{"compound": "LaIn3", "space_group": "Pm-3m", "method": "DFT-LDA", "D(E) averaged from about 0.2 eV below to about 0.2 eV above E_F [states/eV per atom]": 0.516}
{"compound": "MoFe2B4", "space_group": "Immm", "method": "LDA (VWN)", "D(E) averaged from about 0.2 eV below to about 0.2 eV above E_F [states/eV per atom]": 0.569, "DOS spin polarization near E_F [%]": -57.74, "largest local magnetic moment (spin contribution) [Bohr magnetons]": 0.660}
{"compound": "WOS", "space_group": "Cmmm", "method": "optB86b-vdW", "D(E) averaged from about 0.2 eV below to about 0.2 eV above E_F [states/eV per atom]": 0.368}
{"compound": "GaAl2NAs2", "space_group": "Imm2", "method": "DFT-LDA", "D(E) averaged from about 0.2 eV below to about 0.2 eV above E_F [states/eV per atom]": 0.030}
{"compound": "In2GaPAs2", "space_group": "Immm", "system": "at 2 GPa", "method": "BLYP", "D(E) averaged from about 0.2 eV below to about 0.2 eV above E_F [states/eV per atom]": 0.524}
{"compound": "BaZrAl8", "space_group": "C2/m", "method": "r2SCAN meta-GGA", "D(E) averaged from about 0.2 eV below to about 0.2 eV above E_F [states/eV per atom]": 0.344}
{"compound": "MgEu", "space_group": "Pm-3m", "system": "-2% [001] uniaxial strain", "method": "r2SCAN meta-GGA", "remark": "doubtful", "D(E) averaged from about 0.2 eV below to about 0.2 eV above E_F [states/eV per atom]": 1.512, "DOS spin polarization near E_F [%]": 52.08}
{"compound": "Hg", "space_group": "P6/mmm", "method": "MS2", "D(E) averaged from about 0.2 eV below to about 0.2 eV above E_F [states/eV per atom]": 0.249, "⟨v_F⟩ [10⁵ m/s]": 11.54}
{"compound": "CrMoN2", "space_group": "Pmm2", "system": "+2% biaxial strain in the (001) plane, other dimensions held", "method": "DFT (PBE)", "D(E) averaged from about 0.2 eV below to about 0.2 eV above E_F [states/eV per atom]": 0.702, "⟨v_F⟩ [10⁵ m/s]": 3.252, "energy difference ΔE with respect to the unstrained lattice [meV per atom]": 18.88, "average in-plane normal stress (+ tensile, − compressive) [GPa]": 15.99}
{"compound": "TiTa2Si6", "space_group": "C222", "system": "-2% [010] uniaxial strain", "method": "DFT-LDA", "D(E) averaged from about 0.2 eV below to about 0.2 eV above E_F [states/eV per atom]": 0.223, "energy difference ΔE with respect to the unstrained lattice [meV per atom]": 6.877, "uniaxial tensile stress (negative in compression) [GPa]": -8.234}
{"compound": "ZrTi2NiSi4", "space_group": "Pm", "system": "under +3% shear between [100] and [010]", "method": "r2SCAN meta-GGA", "D(E) averaged from about 0.2 eV below to about 0.2 eV above E_F [states/eV per atom]": 0.517}
{"compound": "TaV2N3", "space_group": "P-6m2", "method": "DFT-LDA", "remark": "doubtful", "D(E) averaged from about 0.2 eV below to about 0.2 eV above E_F [states/eV per atom]": 0.139}
{"compound": "rock-salt FeN", "method": "DFT (PBE)", "remark": "not the ground state; doubtful", "D(E) averaged from about 0.2 eV below to about 0.2 eV above E_F [states/eV per atom]": 1.309, "Hill-averaged shear modulus G_H [GPa]": 71.50, "Hill Young's modulus E_H [GPa]": 165.9, "c11 [GPa]": 259.6, "c12 [GPa]": -7.69, "c44 [GPa]": 45.76}
{"compound": "IrPtO4", "space_group": "P-3m1", "system": "biaxially strained by -0.8% in the (0001) plane", "method": "DFT-LDA", "D(E) averaged from about 0.2 eV below to about 0.2 eV above E_F [states/eV per atom]": 0.437}
{"compound": "TaNbCo6", "space_group": "P-6m2", "system": "+1.5% [11-20] uniaxial strain", "method": "rSCAN", "D(E) averaged from about 0.2 eV below to about 0.2 eV above E_F [states/eV per atom]": 0.877}
{"compound": "SiSn", "space_group": "Cm", "system": "-3% uniaxial strain along [010]", "method": "DFT (PBEsol)", "D(E) averaged from about 0.2 eV below to about 0.2 eV above E_F [states/eV per atom]": 0.125, "energy difference ΔE with respect to the unstrained lattice [meV per atom]": 6.812, "uniaxial tensile stress (negative in compression) [GPa]": -2.519}
{"compound": "Ba2N", "space_group": "R-3m", "system": "at 2 GPa", "method": "revPBE", "D(E) averaged from about 0.2 eV below to about 0.2 eV above E_F [states/eV per atom]": 0.652, "⟨v_F⟩ [10⁵ m/s]": 2.772}
{"compound": "Ru2Co4NiPt", "space_group": "P2/m", "system": "biaxially strained by -1.5% in the (010) plane", "method": "DFT (PBE)", "D(E) averaged from about 0.2 eV below to about 0.2 eV above E_F [states/eV per atom]": 1.463, "DOS spin polarization near E_F [%]": -17.54, "largest local magnetic moment (spin contribution) [Bohr magnetons]": 1.708, "energy difference ΔE with respect to the unstrained lattice [meV per atom]": 6.906, "average in-plane normal stress (+ tensile, − compressive) [GPa]": -5.985}
{"compound": "La6ZnPbC2", "space_group": "P4/mmm", "method": "PBE+D3", "D(E) averaged from about 0.2 eV below to about 0.2 eV above E_F [states/eV per atom]": 0.852}
{"compound": "LiZnB2", "space_group": "P-6m2", "system": "at 4 GPa", "method": "DFT (PBEsol)", "D(E) averaged from about 0.2 eV below to about 0.2 eV above E_F [states/eV per atom]": 0.146}
{"compound": "ZrTi3Si4", "space_group": "Pmm2", "method": "MS2", "D(E) averaged from about 0.2 eV below to about 0.2 eV above E_F [states/eV per atom]": 0.431}
{"compound": "WMoN2", "space_group": "P-6m2", "system": "+2% (0001) biaxial strain, out-of-plane dimension fixed", "method": "BLYP", "D(E) averaged from about 0.2 eV below to about 0.2 eV above E_F [states/eV per atom]": 0.645, "⟨v_F⟩ [10⁵ m/s]": 5.324, "energy difference ΔE with respect to the unstrained lattice [meV per atom]": 17.03, "average in-plane normal stress (+ tensile, − compressive) [GPa]": 12.90}
{"compound": "rock-salt VN", "space_group": "Fm-3m", "method": "DFT (PBE)", "D(E) averaged from about 0.2 eV below to about 0.2 eV above E_F [states/eV per atom]": 0.868, "⟨v_F⟩ [10⁵ m/s]": 4.284, "Hill-averaged shear modulus G_H [GPa]": 159.1, "Hill Young's modulus E_H [GPa]": 408.9, "c11 [GPa]": 621.8, "c12 [GPa]": 165.2, "measured": "shear modulus 142 GPa (NaCl type), Young's modulus 380 GPa (cubic, 298 K); VN (Fm-3m): C11 533 GPa (film, line-focus acoustic microscopy), C12 135 GPa (film, line-focus acoustic microscopy)"}
{"compound": "SrAl4", "space_group": "I4/mmm", "method": "r2SCAN meta-GGA", "D(E) averaged from about 0.2 eV below to about 0.2 eV above E_F [states/eV per atom]": 0.231}